InGa2N3 (P63mc) / PET-OMat-S (machine-learned potential) / enthalpy of formation: -0.27 eV atom⁻¹
NaAuC2N2 (R-3), -0.5% biaxial strain in the (0001) plane / SevenNet-l3i5 (machine-learned potential) / total energy per atom referenced to zero strain: 0.070 meV/atom / mean in-plane stress (negative in compression): -0.122 GPa
PtIn₂ intermetallic (Fm3̄m, No. 225) / DFT-PBEsol / incompressibility: 109 GPa
FeCoNi₂ intermetallic (R3m, No. 160) / MEAM (force field) / elastic constant C11: 300.0 GPa / elastic constant C12: 145.7 GPa / elastic constant C13: 99.37 GPa / elastic constant C33: 368.4 GPa / elastic constant C44: 24.23 GPa
tantalum germanide TaGe (P6₃/mmc, No. 194) / DFT-PBE (remark: doubtful) / density of states within about 0.2 eV of the Fermi energy: 0.505 states/eV per atom
MoW2 (P-3m1) / PET-MAD-S 1.6 (machine-learned potential) / average volume per atom: 15.9 Å³/atom
BiSbSTe₂ (Pm, No. 6), ε_biax = +2.25% in the (001) plane, all other strains zero / B3LYP / calculated Eg (direct): 1.202 eV
Sn₂HgSeTe₂ (P3̄m1, No. 164) / PET-OMAD-S (machine-learned potential) / Voigt–Reuss–Hill shear modulus: 10.42 GPa / E_Hill: 29.22 GPa / elastic constant C11: 69.74 GPa / elastic constant C12: 42.78 GPa / elastic constant C13: 40.74 GPa / elastic constant C33: 60.84 GPa
mullite-type Bi₂Al₄O₉, +2% (001) biaxial strain / DFT-PBE / total energy per atom referenced to zero strain: 6.742 meV/atom / mean in-plane stress (negative in compression): 4.256 GPa
cobalt ruthenium palladium silicide Co₂RuPdSi₈ (Pmm2, No. 25) / MACE-MPA-0 (machine-learned potential) (remark: without LO-TO splitting) / highest Γ-point phonon frequency: 364 1/cm
tantalum tungsten oxide TaWO₄ (Cmmm, No. 65) / PET-OMAD-S (machine-learned potential) (remark: without LO-TO splitting) / highest Γ-point phonon frequency: 721 1/cm
gadolinium tungsten silicide Gd₂W₃Si₄ (P2₁/c, No. 14) / PBE+U / calculated E_CBM − E_VBM over the mesh k-points only (may exceed the true Eg, taken as 0 if below 0.1 eV): 0.00 eV
ordered Cd₀.₅Zn₀.₅Cl₂, nanosheet, under an in-plane biaxial strain of +3% / DFT-PBEsol / calculated band gap Eg: 3.75 eV
Ge₂Ga₂S₅ (P3̄m1, No. 164) / rVV10 / calculated density: 4.076 g/cc / mean nearest-neighbour (NN) spacing: 2.562 Å / lattice constant a: 3.718 Å / lattice parameter c: 15.14 Å / avg. 1NN shell distance (S site): 2.640 Å
GaAl₂As₂Sb (Imm2, No. 44) / PBE+D3(BJ) / average volume per atom: 24.8 Å³/atom
NiH (Fm-3m) / DFT-PBEsol / mean Fermi velocity ⟨vF⟩: 4.332 10⁵ m/s / Voigt–Reuss–Hill shear modulus: 78.54 GPa / E_Hill: 211.0 GPa / elastic constant C11: 318.9 GPa / elastic constant C12: 176.6 GPa / elastic constant C44: 83.88 GPa
H₂CdGeO₄ (Pm, No. 6), -1% (001) biaxial strain / DFT-PBEsol / average electron effective mass: 0.26 mₑ
silver copper selenide AgCuSe (P4/nmm, No. 129), +0.5% uniaxial strain parallel to [110] / PET-OMAD-S (machine-learned potential) / average volume per atom: 16.8 Å³/atom [measured: unstrained AgCuSe (Pmmn): volume 17.57 Å³/atom (diffraction)]
ordered Sn₀.₁Si₀.₄Ge₀.₅ (R3m, No. 160), ε_biax = +2% in the (0001) plane, all other strains zero / AM05 / density of states within about 0.2 eV of the Fermi energy: 0.030 states/eV per atom
In₂GaPAs₂ (Imm2, No. 44) / PET-OMat-S (machine-learned potential) / incompressibility: 54 GPa
lead oxide Pb₆O (P3̄1c, No. 163), -2% (0001) biaxial strain / MACE-MPA-0 (machine-learned potential) / average volume per atom: 27.4 Å³/atom
MnCoB (Fmmm) / PET-OMat-S (machine-learned potential) / average volume per atom: 8.8 Å³/atom
PbSnSSe (Pmm2, No. 25), -1.5% (001) biaxial strain / DFT-PBE / lowest zone-center optical phonon frequency (negative if imaginary): 42.42 1/cm
barium zirconium tin oxide Ba₂ZrSnO₆ (P4/mmm, No. 123) / rSCAN / enthalpy of formation: -3.11 eV atom⁻¹